Calculated properties

## orthorhombic AgAuBa$_{4}$O$_{6}$ (Cmcm), Cl$_{\mathrm{O}}$ defect (site 3 of 3), 1 of 12 replaced
vdW-DF-cx results
remark: doubtful
net spin moment of the cell: 0.001 μB
largest spin moment on one atom: 0.002 μB

## rhombohedral AsAuBi$_{2}$ (R3m), Sn$_{\mathrm{Bi}}$ defect (site 1 of 2), dopant: Sn, 25%
r2SCAN+SOC results
density of states within about 0.4 eV of the Fermi level: 0.425 states/eV per atom

## monoclinic As$_{3}$BiSe$_{6}$ (P2$_{1}$/m), P$_{\mathrm{Se}}$ defect (site 2 of 6), 1 of 24 replaced
r²SCAN results
lattice constant a: 11.69 Å
lattice constant b: 3.820 Å
lattice constant c: 12.63 Å
mean distance from the doped site to its 3 nearest neighbours: 2.508 Å
change in volume per atom: -0.171 %

## TaNbRu4Rh2 (Pmm2), neutral Ru vacancy (site 4 of 4), 32-atom cell, from the pure elements
LDA results
remark: doubtful: it includes the strain energy of another functional's geometry
formation energy: 2.67 eV

## hexagonal CrNbSi (10$\bar{1}$0) surface (P$\bar{6}$2m), 5.7 Å slab
HSE results
computed band gap: 0.00 eV

## orthorhombic GeSi$_{5}$Sn$_{2}$ (Cmm2), V$_{\mathrm{Ge}}$ (q = 0) defect, 32-atom cell, μ$_{i}$ = μ$_{i}$(pure element)
r²SCAN results
formation energy: 2.42 eV

## cubic AsCu$_{3}$S$_{4}$ (P$\bar{4}$3m), Si$_{\mathrm{S}}$ defect, 1 of 16 replaced
SevenNet-l3i5 (machine-learned potential) results
substitution energy: 1.00 eV

## tetragonal MnRuScSi$_{2}$ (I$\bar{4}$m2), Si$_{\mathrm{Sc}}$ (q = 0) defect, 25-atom cell, μ$_{i}$ = μ$_{i}$(pure element)
HSE results
remark: doubtful: it includes the strain energy of another functional's geometry
formation energy: 4.70 eV

## trigonal Rb$_{2}$S$_{4}$ScY (11$\bar{2}$0) surface (P$\bar{3}$m1), 5.9 Å slab
HISS results
ionization potential: 4.93 eV

## monoclinic AgSSeY (P2$_{1}$)
r²SCAN results
mean electron effective mass: 0.43 electron masses

## HfCoPt2 (I4/mmm), (100) surface, 3.9 Å film
HSE results
computed band gap: 0.00 eV

## trigonal Si$_{5}$Sr$_{3}$ (P31m), He$_{\mathrm{i}}$ (q = 0) defect, 24-atom cell, μ$_{i}$ = μ$_{i}$(pure element)
GGA-PBEsol results
formation energy: 0.39 eV

## monoclinic In$_{2}$S$_{7}$Sn$_{3}$ (P2$_{1}$/m), V$_{\mathrm{S}}$ (q = 0) defect (site 2 of 7), 48-atom cell, μ$_{i}$ = μ$_{i}$(pure element)
r2SCAN+SOC results
remark: doubtful: it includes the strain energy of another functional's geometry
formation energy: 1.71 eV

## BaMn3O6 (C2/m), C substituting for O (site 6 of 7), 1 in 24
r²SCAN results
remark: not the ground state
density of states within about 0.4 eV of the Fermi level: 0.115 states/eV per atom
spin polarisation near the Fermi level: 97.35 %
net spin moment of the cell: 42 μB
largest spin moment on one atom: 3.395 μB

## orthorhombic Rh$_{2}$Sn (001) surface (Pnma), 16.0 Å slab
r²SCAN results
surface energy: 1.65 J/m²

## tetragonal Ag$_{5}$Zr (P4/mmm), Cd$_{\mathrm{Ag}}$ defect (site 3 of 3), 1 of 20 replaced
r²SCAN results
density of states within about 0.4 eV of the Fermi level: 0.486 states/eV per atom

## cubic Au$_{7}$Ca (Fm$\bar{3}$m), Ca$_{\mathrm{Au}}$ (q = 0) defect (next to 10 Au and 2 Ca), cell size N$_{atoms}$ = 32
GGA-PBEsol results
density of states within about 0.4 eV of the Fermi level: 0.319 states/eV per atom

## ZnAlAsS (R3m), (11-20) surface, 7.8 Å film
LDA results
electron affinity: 3.71 eV

## L10 CoPt (P4/mmm)
r²SCAN results
density of states within about 0.4 eV of the Fermi level: 0.826 states/eV per atom
spin polarisation near the Fermi level: -64.54 %
largest spin moment on one atom: 2.170 μB
observed: ordered moment = 1.7 μB (for Co, on a powder)

## rhombohedral Cl$_{2}$F$_{2}$La$_{2}$Se (R$\bar{3}$m)
HSE06+D3 results
computed smallest direct gap: 3.736 eV
hole mass (harmonic mean over directions): 0.899 m_e

## orthorhombic GaMg$_{6}$Zn (Fmmm), Au$_{\mathrm{Mg}}$ defect (next to 2 Ga, 8 Mg and 2 Zn), 1 of 24 replaced
HSE results
density of states within about 0.4 eV of the Fermi level: 0.349 states/eV per atom

## hexagonal Ca$_{2}$Ir$_{3}$V (P6$_{3}$/mmc), v$_{\mathrm{Ca}}$ (q = 0) defect, cell size N$_{atoms}$ = 36
r²SCAN results
mean outward shift of the defect site's first shell of neighbours: -0.050 Å
largest shift of a host atom: 0.744 Å

## rhombohedral Co$_{2}$NiTa (0001) surface (R$\bar{3}$m), 6.2 Å slab
LDA+SOC results
net magnetic moment: 0.31 μB per atom

## tetragonal TaW$_{6}$ (101) surface (I4/mmm), 9.4 Å slab
r2SCAN+SOC results
computed band gap: 0.00 eV

## C15 TiCo2 (Fd-3m), Be substituting for Co, 1 in 16
r²SCAN results
density of states within about 0.4 eV of the Fermi level: 1.276 states/eV per atom

## MoW5Si2 (P-4m2)
r2SCAN-L results
volume: 15.0 Å³ per atom

## Ca2ZnNAs (P4/mmm)
vdW-DF-cx results
remark: doubtful: it includes the strain energy of another functional's geometry
formation energy: -0.91 eV per atom

## monoclinic Cs$_{2}$Ga$_{2}$OP$_{2}$ (C2/m)
OFR2 results
volume: 24.4 Å³ per atom

## tetragonal Ba$_{8}$La (100) surface (I4/mmm), 6.3 Å slab
r²SCAN results
work function: 2.46 eV

## monoclinic NiS$_{6}$Ta$_{2}$ (C2/m), nanosheet, 1-layer slab
r2SCAN+D3(BJ) results
density of states within about 0.2 eV of the Fermi level: 0.133 states/eV per atom

## tetragonal AsIn$_{2}$P (P4/mmm), Sb$_{\mathrm{As}}$ defect, 1 of 8 replaced
HSE results
substitution energy: 0.57 eV

## tetragonal Al$_{4}$Ca$_{2}$CuPt$_{3}$ (P$\bar{4}$m2)
HSE12 results
density of states within about 0.4 eV of the Fermi level: 0.378 states/eV per atom